Ga6Se5S, 2D sheet | r²SCAN | calculated smallest direct gap 2.604 eV
orthorhombic TiNbRu4Al2 (Pmm2) | GGA-PBEsol | density of states within about 0.2 eV of the Fermi level 0.710 states/eV per atom
Re2SSeTe2 (P3m1) | rev-vdW-DF2 | volume 21.8 Å³ per atom
NaLaHf2O6 (P4/mmm) | GGA-PBE | bulk modulus 168 GPa
tetragonal SnGeSi14 (P-42m) | PET-OMat-S (machine-learned potential) | elastic constant C44 66.97 GPa | Poisson's ratio (Hill average) 0.219 | Vickers hardness (empirical estimate) 8.398 GPa | longitudinal speed of sound in a polycrystal 7.384 km/s | transverse speed of sound in a polycrystal 4.428 km/s | elastic Debye temperature 525.4 K
monoclinic Al6N5P (Cm) | rev-vdW-DF2 | mean electron mass 0.31 electron masses
hexagonal ThHg2 (P6_3/mmc), -2.4% biaxial strain in the (10-10) plane | GGA-PBEsol (remark: doubtful) | energy relative to the unstrained cell 10.36 meV/atom
rhombohedral InCrO3 (R3c), -1% biaxial strain in the (10-10) plane | MACE-MPA-0 (machine-learned potential) | volume 11.4 Å³ per atom
HfSnO4 (Cmmm), -2.25% biaxial strain in the (001) plane, other dimensions held | HSE06@PBE | calculated band gap 4.55 eV
InGaSe3, 2D sheet, +2% uniaxial strain in its plane, at right angles to a shortest lattice vector, other dimensions held | GGA-PBEsol (remark: doubtful) | electron affinity 5.80 eV
anti-Ruddlesden-Popper Ca4Sb2O (I4/mmm), -1% biaxial strain in the (001) plane | r²SCAN | volume 25.4 Å³ per atom [experiment: unstrained Ca4Sb2O (I4/mmm): volume = 25.53 Å³/atom (diffraction)]
hexagonal Zr2Al3C4 (P6_3/mmc) | MACE-MPA-0 (machine-learned potential) | volume 12.1 Å³ per atom